First-principles data

Task: estimate the r2SCAN meta-GGA result for trigonal Ag1 Cu2 S6 Sc3 in P31m.
Answer: energy of formation -1.45 eV/atom

Task: estimate the r2SCAN meta-GGA result for rhombohedral Al3 In1 O8 Zn2 in R-3m.
Answer: net moment 0.00 μB/atom

Task: estimate the r2SCAN meta-GGA result for orthorhombic Ba1 O6 Sc4 in Cmcm.
Answer: density 4.95 g/cm³, energy above competing phases 139 meV/atom, cohesive energy 6.57 eV/atom and states at Fermi level 0.40 per eV per atom

Task: estimate the derived from AMSET without the carriers' screening of phonons (r2SCAN's bands fitted to HSE06's, with spin-orbit coupling), and from the phonons' Boltzmann equation (r2SCAN) result for triclinic Mo1 Na1 O2 in P-1 (temperature: 300).
Answer: peak figure of merit with electrons at 900 K for the lattice scaled from 300 K 0.25

Q: What does HSE06 hybrid DFT give for tetragonal Mn1 S2 Zn1 in I-42d?
A: The largest atomic moment is 4.30 μB, the magnetisation is 0.00 T and the lead of parallel spins over the best other order is -68 meV per magnetic atom.

Task: estimate the r2SCAN meta-GGA result for cubic Ag1 K3 O1 in Pm-3m.
Answer: energy of formation -0.64 eV/atom

Task: estimate the r2SCAN+rVV10, from the Fermi surface result for Sb2O3Cl3 in R32.
Answer: mean plasma frequency 1.78 eV

Task: estimate the r2SCAN meta-GGA result for ScAu3 in I4/mmm.
Answer: spin polarisation of the current, negative for the minority spin 0.00 %, lowest plasma frequency of any direction 4.56 eV, highest plasma frequency of any direction 5.46 eV, resistivity times mean free path 13.2 10⁻¹⁶ Ω m², resistivity times mean free path, along the best axis 12.1 10⁻¹⁶ Ω m² and resistivity times mean free path, along the worst axis 16.3 10⁻¹⁶ Ω m²

Task: estimate the Ziman's formula (on r2SCAN's electron-phonon coupling, with PBEsol's spin-orbit correction) result for trigonal Ge3 W1 Zr4 in P-31m (spin-orbit: if heavy).
Answer: rise of the phonon-limited resistivity with temperature at 300 K in r2SCAN, with any correction for spin-orbit coupling 0.360 % per K

Q: What does Boltzmann equation in r2SCAN give for orthorhombic As1 Cs5 Ge1 Sb2 in Pnma (temperature: 300)?
A: The mean lattice thermal conductivity at 300 K by the Boltzmann equation in r2SCAN is 0.19 W/(m K), the lattice thermal conductivity in its worst direction at 300 K by the Boltzmann equation in r2SCAN is 0.15 W/(m K), the ratio of the best direction's lattice thermal conductivity to the worst's at 300 K by the Boltzmann equation in r2SCAN is 1.66, the mean width of the phonons, as a share of their frequency, in r2SCAN at 300 K is 7.8 % and the share of the lattice thermal conductivity that is tunnelling between modes in r2SCAN at 300 K is 58 %.

Q: What does r2SCAN meta-GGA give for the (010) surface of LiRu7N in Amm2?
A: The work function is 1.38 eV.

Task: estimate the r2SCAN meta-GGA result for hexagonal B6 Be2 Nb1 Zr3 in P6/mmm.
Answer: net moment 0.00 μB/atom

Q: What does r2SCAN meta-GGA give for the (1 1 0) facet of cubic Ag1 Cl6 Ge2 Li1 in Pa-3 (remark: perhaps lowered by a distortion)?
A: The surface energy is 0.16 J/m2.

Task: estimate the r2SCAN meta-GGA result for cubic Ga2 Li1 Ru1 in Fm-3m.
Answer: density 7.61 g/cm³, cohesive energy 3.74 eV/atom and states at Fermi level 0.387 per eV per atom

Q: What does HSE06+D3 give for orthorhombic silicon monotelluride in Pnma?
A: The energy of formation is 0.17 eV/atom.

Q: What does r2SCAN+rVV10 give for monoclinic Cs2 Si1 Sn1 Te4 in P2<sub>1</sub>/c?
A: The net moment is 0.00 μB/atom.

Task: estimate the HSE06 hybrid DFT result for trigonal Ba1 La1 O13 Si3 Y3 in P-3.
Answer: calculated least direct gap 6.09 eV and calculated band gap with spin-orbit coupling 6.09 eV

Task: estimate the a photodiode's simulation (drift-diffusion, with HSE06's gap and AMSET on r2SCAN's bands) result for orthorhombic Al2 Ge1 N4 Zn1 in Pmn2<sub>1</sub> (wavelength: 193, thickness: 2000, diameter: 80, bias: 5, gap: HSE06, bands: semilocal).
Answer: photodiode bandwidth 13.76 GHz, quantum efficiency at 193 nm 100 %, bandwidth-efficiency product 13.76 GHz and saturation current density 1393.1 A/cm²

Q: What does phonons alone in r2SCAN, at 300 K give for cubic Mg1 Sc1 Zn2 in Fm-3m?
A: The mean free path of electrons at 300 K in r2SCAN is 13.2 nm.

Q: What does r2SCAN+U give for Ba10AgAuV6O24 in P-3?
A: The calculated least direct gap is 1.65 eV and the calculated band gap with spin-orbit coupling is 1.53 eV.

Task: estimate the HSE06 hybrid DFT result for monoclinic yttrium oxytungstate in P2/c.
Answer: calculated least direct gap 4.90 eV and calculated band gap with spin-orbit coupling 4.81 eV

As measured, TiO2 (phase not stated) has a formation enthalpy of -944.7 kJ/mol, or -3.264 eV/atom (298 K).
Task: estimate the r2SCAN meta-GGA result for TiO2 in C2/m.
Answer: energy of formation -3.29 eV/atom

Q: What does r2SCAN meta-GGA give for pyrochlore lutetium dititanate?
A: The energy of formation is -3.60 eV/atom.

Task: estimate the r2SCAN+D4 result for rhombohedral Ga1 S1 Si1 in R-3m.
Answer: net moment 0.00 μB/atom

Q: What does Boltzmann transport at a constant relaxation time (r2SCAN's bands fitted to HSE06's, with spin-orbit coupling) give for orthorhombic ordered TlTe<sub>0.5</sub>S<sub>0.5</sub> in Fmmm (temperature: 300, bands: hse06, doping: 20)?
A: The Seebeck coefficient with 10²⁰ holes per cm³ at 300 K from the bands alone is 92 μV/K, the conductivity mass with 10²⁰ holes per cm³ at 300 K is 0.42 mₑ, the complexity factor with 10²⁰ holes per cm³ at 300 K is 2.2, the peak power factor with holes at 300 K for 10 fs is 6.3 μW/(cm K²), the peak power factor with holes at 300 K for 10 fs along the best axis is 15.2 μW/(cm K²) and the ratio of the best axis's peak power factor with holes at 300 K to the worst axis's at that doping is 10.5.

Task: estimate the r2SCAN+rVV10 result for tetragonal Cu4 Ge3 Li7 Mg1 Si1 in P-42m.
Answer: contrast of the reflectance between polarisations at 633 nm 2 points and redness a* less yellowness b* 74

Q: What does Boltzmann equation in r2SCAN+U, with Pd's mass set to 144 give for rhombohedral B2 Ni1 O6 Pd1 in R-3 (temperature: 300, mass of: Pd, mass: 144.0) (remark: without scattering by spins)?
A: The lattice thermal conductivity along b at 300 K by the Boltzmann equation in r2SCAN+U, with one element's mass changed is 32.70 W/(m K) and the lattice thermal conductivity along c at 300 K by the Boltzmann equation in r2SCAN+U, with one element's mass changed is 20.10 W/(m K).

Q: What does r2SCAN+rVV10 with the gap of HSE06, with independent particles give for higher manganese silicide Mn<sub>4</sub>Si<sub>7</sub>?
A: The film's extinction coefficient k at 365 nm is 1.39 and the film's refractive index n at 365 nm is 3.77.

Task: estimate the r2SCAN meta-GGA result for the (1 2 0) facet of orthorhombic Al1 N1 O1 Zn1 in Pna2<sub>1</sub>.
Answer: surface energy 1.65 J/m2

Q: What does r2SCAN+rVV10 give for tetragonal Ge1 In2 Te1 in I-42d?
A: The density is 5.54 g/cm³, the energy above competing phases is 6 meV/atom and the cohesive energy is 3.18 eV/atom.

When CsSnCl3 (Pm-3m) is measured, the volume is 33.35 Å³/atom (diffraction).
Q: What does r2SCAN+rVV10 give for rhombohedral caesium tin chloride in R3m?
A: The volume is 34.0 Å³/atom.

Task: estimate the Boltzmann transport with scattering in proportion to the density of states (r2SCAN's bands fitted to HSE06's, without spin-orbit coupling) result for La3Au3Bi4 in I-43d (temperature: 900, bands: hse06, doping: 20).
Answer: Seebeck coefficient with 10²⁰ electrons per cm³ at 900 K, with scattering in proportion to the density of states -146 μV/K and Seebeck coefficient with 10²⁰ holes per cm³ at 900 K, with scattering in proportion to the density of states 332 μV/K